First-principles data

Q: What does r2SCAN meta-GGA give for NaMgPO$_{3}$ (Cmcm, no. 63)?
A: The mass per unit volume is 2.741 g/cm^3, the mean nearest-neighbour distance is 1.863 Å, the lattice parameter along the a axis is 5.392 Å, the cell length b is 9.663 Å, the c is 5.874 Å and the mean P-site bond distance (CN = 3) is 1.618 Å.

Task: estimate the DFT (PBEsol) result for In2AlSb2As (Imm2).
Answer: mass per unit volume 5.253 g/cm^3, mean nearest-neighbour distance 2.613 Å, lattice parameter along the a axis 4.398 Å, cell length b 13.28 Å, c 6.226 Å and mean Al-site bond distance (CN = 4) 2.597 Å

Task: estimate the DFT (PBE) result for FeCo3 (P4/mmm).
Answer: mass per unit volume 8.681 g/cm^3, mean nearest-neighbour distance 2.478 Å, lattice parameter along the a axis 2.501 Å, c 7.113 Å and minimum nearest-neighbour distance for Co 2.470 Å

Task: estimate the rev-vdW-DF2 result for Cr$_{2}$OTeBr$_{2}$ (Pmm2, no. 25).
Answer: mass per unit volume 4.690 g/cm^3, mean nearest-neighbour distance 2.319 Å, lattice parameter along the a axis 3.245 Å, cell length b 5.627 Å, c 7.899 Å and mean Te-site bond distance (CN = 4) 2.777 Å

Experiment gives Cs2LiYCl6 (Fm-3m) a density of 3.31 g/cm³ and a = 10.486 Å (diffraction).
Task: estimate the DFT (PBE) result for CLYC (Cs$_{2}$LiYCl$_{6}$).
Answer: mass per unit volume 3.192 g/cm^3, mean nearest-neighbour distance 2.869 Å, lattice parameter along the a axis 10.61 Å and mean Li-site bond distance (CN = 6) 2.660 Å

Q: What does DFT (PBEsol) give for SMoO$_{6}$ (P4/n, no. 85)?
A: The mass per unit volume is 3.772 g/cm^3, the mean nearest-neighbour distance is 1.587 Å, the lattice parameter along the a axis is 4.774 Å, the c is 8.654 Å and the mean S-site bond distance (CN = 5) is 1.579 Å.

Measurements on AlSb (cubic, F-43m) find a density of 4.26 g/cm³ (298 K).
Q: What does DFT (PBE) give for wurtzite AlSb (P63mc)?
A: The mass per unit volume is 4.083 g/cm^3, the mean nearest-neighbour distance is 2.696 Å, the lattice parameter along the a axis is 4.394 Å, the c is 7.234 Å and the mean Al-site bond distance (CN = 4) is 2.698 Å.

Q: What does DFT (PBEsol) give for H$_{2}$CdSiO$_{4}$ (Pm, no. 6)?
A: The mass per unit volume is 5.222 g/cm^3, the mean nearest-neighbour distance is 1.385 Å, the lattice parameter along the a axis is 4.514 Å, the cell length b is 2.888 Å, the c is 5.042 Å and the cell angle beta (conventional cell) is 92.37 °.

Q: What does DFT (PBEsol) give for KLaTi$_{2}$O$_{6}$ (Amm2, no. 38)?
A: The mass per unit volume is 5.208 g/cm^3, the mean nearest-neighbour distance is 2.087 Å, the lattice parameter along the a axis is 7.805 Å, the cell length b is 5.496 Å, the c is 5.496 Å and the mean Ti-site bond distance (CN = 6) is 1.954 Å.

Q: What does PBE+D3(BJ) give for NbMoS4 (P-6m2)?
A: The mass per unit volume is 4.896 g/cm^3, the mean nearest-neighbour distance is 2.432 Å, the lattice parameter along the a axis is 3.224 Å, the c is 11.95 Å and the mean Nb-site bond distance (CN = 6) is 2.449 Å.

Q: What does DFT (PBE) give for CaMnAsBi (I4/mmm, no. 139)?
A: The mass per unit volume is 6.420 g/cm^3, the mean nearest-neighbour distance is 2.871 Å, the lattice parameter along the a axis is 4.333 Å, the c is 20.88 Å and the mean Ca-site bond distance (CN = 12) is 3.360 Å.

Task: estimate the DFT (PBEsol) result for SnSi$_{2}$ (Imma, no. 74).
Answer: mass per unit volume 4.025 g/cm^3, mean nearest-neighbour distance 2.430 Å, lattice parameter along the a axis 4.026 Å, cell length b 12.32 Å, c 5.817 Å and mean Sn-site bond distance (CN = 4) 2.675 Å